Computed values

1. Ag1 Ba1 Mg1 (I4/mmm, No. 139): PBEsol (remark: without LO-TO splitting) highest phonon wavenumber at q = 0 (without LO–TO splitting) 215 1/cm
2. Na2 Rb2 Se1 Te1 (P4mm, No. 99): PBEsol (remark: without LO-TO splitting) highest phonon wavenumber at q = 0 (without LO–TO splitting) 187 1/cm
3. vanadium disulfide (P6₃/mmc, No. 194): rVV10 (remark: without LO-TO splitting) highest phonon wavenumber at q = 0 (without LO–TO splitting) 410 1/cm; vs lab value: VS2 (P-3m1): highest zone-centre phonon = 390 cm⁻¹ (powder, 5 K, far-infrared absorption in a CsI pellet)
4. Pd1 Pt1 Se4 (P2₁/c, No. 14), +3% biaxial strain in the (001) plane: rVV10 (remark: without LO-TO splitting) highest phonon wavenumber at q = 0 (without LO–TO splitting) 220 1/cm
5. SnGe3Si6 (Imm2), +3% biaxial strain in the (100) plane, other dimensions held: GFN1-xTB (tight binding) (remark: without LO-TO splitting) highest phonon wavenumber at q = 0 (without LO–TO splitting) 380 1/cm
6. Cu2 Ni1 (I4/mmm, No. 139): PBEsol (remark: without LO-TO splitting) highest phonon wavenumber at q = 0 (without LO–TO splitting) 261 1/cm
7. Cs1 I4 Li2 Rb1 (Imm2, No. 44), +1% biaxial strain in the (100) plane: r2SCAN (remark: without LO-TO splitting) highest phonon wavenumber at q = 0 (without LO–TO splitting) 318 1/cm
8. Sn2Si3Ge3 (Pm), +2% uniaxial strain along [001]: SevenNet-0 (machine-learned potential) (remark: without LO-TO splitting) highest phonon wavenumber at q = 0 (without LO–TO splitting) 339 1/cm